Computed values

We ran MS-PBEl on a neutral Cr vacancy defect (next to 8 V) in V3Cr5 (P4/mmm, No. 123) (32-atom supercell) and found that its mean density of states in a window of roughly ±0.4 eV centred on EF is 0.760 states/eV per atom. We ran BEEF-vdW on a neutral Si vacancy defect in SnGe6Si (R3m, No. 160) (32-atom supercell) and found that its mean density of states in a window of roughly ±0.4 eV centred on EF is 0.151 states/eV per atom. When W4CoCuAl10 (Pmmm, No. 47) is calculated with rVV10, the mean density of states in a window of roughly ±0.4 eV centred on EF is 0.344 states/eV per atom, the spin polarization around the Fermi energy is -41.45 % and the largest local magnetic moment (spin contribution) is 1.426 μB. We ran r2SCAN+D3(BJ) on SnPt3Se8 (P-3m1, No. 164) (remark: doubtful: the average over energy may be far from the value at the Fermi level itself, and can even change the other way) and found that its mean density of states in a window of roughly ±0.4 eV centred on EF is 0.136 states/eV per atom. When Co substituting for In (3-fold site) in In3Se4 (R-3m) (1 in 12) is calculated with DFT-HSE06, the mean density of states in a window of roughly ±0.4 eV centred on EF is 0.146 states/eV per atom, the spin polarization around the Fermi energy is -6.10 %, the net spin magnetic moment per cell is 2.768 μB and the largest local magnetic moment (spin contribution) is 2.585 μB. We ran DFT-r2SCAN on neutral antisite Co on the Nb sublattice (next to 5 Al, 7 Co and 4 Nb) in NbCoAl (Amm2, No. 38) (36-atom supercell) (remark: doubtful) and found that its mean density of states in a window of roughly ±0.4 eV centred on EF is 0.788 states/eV per atom, its spin polarization around the Fermi energy is -19.13 %, its net spin magnetic moment per cell is 10.45 μB and its largest local magnetic moment (spin contribution) is 1.693 μB. In experiments on FeGe2 (I4/mcm), the ordered moment is 1.2 μB (for Fe). We ran SCAN+rVV10 on FeGe2 (I4/mcm, No. 140) and found that its mean density of states in a window of roughly ±0.4 eV centred on EF is 0.397 states/eV per atom, its spin polarization around the Fermi energy is -6.82 % and its largest local magnetic moment (spin contribution) is 1.660 μB. We ran GAM on ZnSc2Ni (P4/mmm) and found that its mean density of states in a window of roughly ±0.4 eV centred on EF is 0.810 states/eV per atom. We ran DFT-PBEsol on a neutral P vacancy defect in Zr2CuP (Amm2, No. 38) (28-atom supercell) and found that its mean density of states in a window of roughly ±0.4 eV centred on EF is 0.781 states/eV per atom. When a neutral Sc vacancy defect (9-fold site) in Sc2Zr2BiAs (I4mm, No. 107) (30-atom supercell) is calculated with vdW-DF3-opt2, the mean density of states in a window of roughly ±0.4 eV centred on EF is 0.851 states/eV per atom. We ran BEEF-vdW on a neutral Au vacancy defect (site 3 of 6) in SrAu10Zn2 (P-1, No. 2) (26-atom supercell) and found that its mean density of states in a window of roughly ±0.4 eV centred on EF is 0.298 states/eV per atom. We ran HSE03 on a neutral La vacancy defect in Ba3MgLa3Se8 (R-3m, No. 166) (30-atom supercell) and found that its mean density of states in a window of roughly ±0.4 eV centred on EF is 0.096 states/eV per atom.